First-principles data

formula	symmetry	case	functional	mean atomic volume [Å^3/atom]	lab value
monoclinic O3W	P2_1/c	+2% uniaxial strain along [010]	PET-MAD-S 1.6 (machine-learned potential)	14	unstrained O3W (P21/c): volume = 13.24 Å³/atom (diffraction)
C3Hf2NZr2	R-3m	+1.6% biaxial strain in the (10-10) plane	PET-OMat-S (machine-learned potential)	13	-
W2TiGeSi5	I4mm	-	DFT-PBEsol	14	-
HfNbO8Ta2	Imm2	-	DFT-PBE	12	-